Computed values

## H₂MnO₂, neutral vacancy on the O sublattice in a sheet, supercell of 35 atoms
r2SCAN+rVV10 results
remark: not the ground state; doubtful
IP: 2.25 eV

## GaAl₂AsSb₂ (space group P3m1)
DFT-PBE results
lowest zone-centre optic mode frequency (negative when imaginary): 44.92 cm^-1

## ordered In₀.₂₅Al₀.₇₅As (space group R3m), neutral In antisite on the Al site (site 3 of 3), 32-atom cell, chemical potentials of the pure elements
PET-OMat-S+D3(BJ) (machine-learned potential) results
formation enthalpy: 0.54 eV

## ordered PbS₀.₈Se₀.₂ (space group C2/m)
DFT-PBEsol results
lattice parameter along the a axis: 7.271 Å
b-axis lattice constant: 4.198 Å
unit cell dimension c: 17.31 Å

## orthorhombic MnCoSi (space group Pnma)
DFT-PBEsol results
lattice parameter along the a axis: 5.623 Å
b-axis lattice constant: 3.610 Å
unit cell dimension c: 6.802 Å
crystal density: 6.828 g/cm^3
mean distance to the closest neighbouring atom: 2.314 Å
minimum distance between any two atoms: 2.237 Å
experimental value: a = 5.857, b = 3.688, c = 6.856 Å (diffraction, on the paper's own axes)

## Mg₂Zn₅O₇ (space group R3m), neutral vacancy on the Zn sublattice (site 1 of 5), 42-atom cell, chemical potentials of the pure elements
PBE+D3 results
remark: doubtful: it includes the strain energy of another functional's geometry
formation enthalpy: 6.11 eV

## AuGaTe₂ (space group P3m1)
DFT (LDA) results
lattice parameter along the a axis: 4.381 Å
unit cell dimension c: 7.042 Å
crystal density: 7.403 g/cm^3
mean distance to the closest neighbouring atom: 2.630 Å
minimum distance between any two atoms: 2.583 Å

## Ba₂IrO₄(001) slab (space group I4/mmm), film 13.1 angstroms in thickness
DFT (LDA) results
surface energy: 0.57 J m-2

## TaNbAsP(100) slab (space group Imm2), film 8.4 angstroms in thickness
RPBE results
remark: doubtful: it includes the strain energy of another functional's geometry
surface energy: 2.25 J m-2

## chalcopyrite copper indium selenide(110) slab, film 10.2 angstroms in thickness
DFT-PBEsol results
CBM depth below vacuum: 4.48 eV
experimental value: CuInSe2 (I-42d): electron affinity = 4.58 eV

## ordered Sc₀.₅In₀.₅N(112̄0) slab (space group P3m1), film 5.3 angstroms in thickness
r2SCAN+D3(BJ)-ATM results
computed direct band gap: 1.432 eV

## ordered Hf₀.₈Zr₀.₂N (space group C2/m)
DFT-PBE results
DOS near EF (about ±0.4 eV): 0.303 states/eV per atom

## ordered MgS₀.₅Se₀.₅ (space group P4̄m2)
r2SCANh+D4 results
computed max. energy gap near EF: 4.031 eV
computed E_LUMO − E_HOMO: 4.031 eV

## Ta2NbC3 (space group P-3m1), (10-10) surface, 5.5 Å film
DFT-PBE results
vacuum work function: 4.28 eV

## W₂MoS₅Se (space group Cm)
PBE+D3(BJ) results
remark: doubtful
conduction-band effective mass: 0.58 m0

## Pd₂Au₃ (space group C2/m)
PET-OMat-S (machine-learned potential) results
formation energy from the elements: -0.10 eV atom⁻¹